Simulation summary

Experimentally, SrCl2 (Fm-3m) has a band gap of 7.5 eV (Cl K and L2). When fluorite-type SrCl2 (Fm-3m) is calculated with HSE06, the computed energy band gap is 6.6 eV.
We ran r2SCAN on PaRuSn (C2/m) and found that its v<sub>F</sub> is 1.62 10⁵ m/s.